Compound  Space group  Case  Functional  Mean atomic volume [Å³ per atom]  experiment
tetragonal HfTa3W4  P4/mmm  -  DFT (r2SCAN)  17  -
Sc3AlN4  P2/m  +0.75% biaxial strain in the (100) plane  DFT (PBEsol)  11  -
rock-salt LaN  -  external pressure of 3 GPa  revPBE0  18  LaN (Fm-3m) at ambient pressure: volume = 18.50 Å³/atom (diffraction)
monoclinic C10H10F6IN2P  C2/m  biaxial ε_∥ = -1.5%, (100) plane  rVV10  12  unstrained C10H10F6IN2P (C2/m): volume = 12.15 Å³/atom (100 K, diffraction)
monoclinic Bi3As5Te6  Pm  -  N12  29  -
SrSc2ZrO6  P4/mmm  -  hybrid DFT (HSE06)  13  -
Pb3STeSe  C2/m  +2.4% biaxial strain in the (100) plane  r2SCANh  31  -
hexagonal Ti6FeGa2  P-62m  -  r2SCAN+rVV10  16  -
triclinic Al2PAs  P1  -  DFT (PBEsol)  22  -
In2Ga5PSb6  R3m  +2.4% uniaxial strain along [0001]  DFT (PBEsol)  29  -
hexagonal TlGaSSe  P6_3mc  +3.6% uniaxial strain parallel to [11-20]  PET-OMat-S+D3(BJ) (machine-learned potential)  26  -
A15 Mo3Pt  Pm-3n  -  DFT (r2SCAN)  16  volume = 15.50 Å³/atom (diffraction)
tetragonal MgPt4Zn3  I4/mmm  biaxial ε_∥ = +1.2%, (100) plane  DFT (r2SCAN)  15  -
orthorhombic Nb4W2Si3Ge  Imma  -  DFT (PBEsol)  15  -
monoclinic Sn3Zn2CdS3Se3  Cm  -  DFT (r2SCAN)  27  -
tetragonal Pt6InAl  P4/mmm  -  hybrid DFT (HSE06)  15  -